Calculations on Na$_{2}$YbCl$_{4}$ [I4/mmm, No. 139] with r²SCAN (remark: without LO-TO splitting) yield a top zone-centre optical mode of 274 cm-1.
With HSE06+D3, we obtain for 1T-SnSe2 [P-3m1] (+1.5% shear strain between [11-20] and [1-100]) a calculated energy gap of 1.36 eV. In the lab, unstrained SnSe2 (P-3m1) shows a band gap of 1.21 eV (300 K, piezoreflectance).
With PBEsol, we obtain for CuIr$_{3}$ [Cmmm, No. 65] a compression modulus of 324 GPa.
With r²SCAN, we obtain for GaBP$_{2}$ [R3m, No. 160] an electron band mass of 0.31 m_e.
With r2SCAN+D3(BJ), we obtain for BiSb$_{3}$SeTe$_{5}$ [Pm, No. 6] (remark: without LO-TO splitting) a top zone-centre optical mode of 173 cm-1.
With DD-RSH-CAM, we obtain for PdZnF$_{6}$ [R-3, No. 148] a calculated E$_{g}$^dir of 6.652 eV.
Calculations on orthorhombic magnesium silicon nitride (biaxially strained by +1.6% in the (001) plane) with r²SCAN yield a maximum first-shell bond length around silicon of 1.776 Å and a strain perpendicular to the (001) plane of -0.919 %.
With SevenNet-l3i5+D3(BJ) (machine-learned potential), we obtain for LaAuO$_{3}$ [P2$_{1}$/m, No. 11] a formation energy per atom of -1.90 eV/atom.
Calculations on LaCu [P6$_{3}$/mmc, No. 194] (at the lattice parameters of LaIr) with HSEsol yield a density of electronic states g(E) within roughly 0.2 eV on either side of the Fermi level of 1.047 states/eV per atom.
With LDA, we obtain for Ta2AlCo5 [C222] (+2.4% uniaxial strain along [100]) a magnetic moment of 0.22 μB/atom.
Calculations on MgCd3S2Te2 [Fmm2] with r²SCAN yield a volumetric mass density of 4.804 g/cm³, a mean distance to the closest neighbouring atom of 2.596 Å, a unit cell dimension a of 8.751 Å, a lattice parameter b of 8.770 Å, a unit-cell parameter c of 12.27 Å and an average distance d$_{avg}$ from Te to the 4 nearest atoms of 2.790 Å.
With DD-RSH-CAM+SOC, we obtain for Ba$_{3}$Ta$_{2}$O$_{8}$ [R-3m, No. 166] a calculated E$_{g}$^dir of 7.711 eV.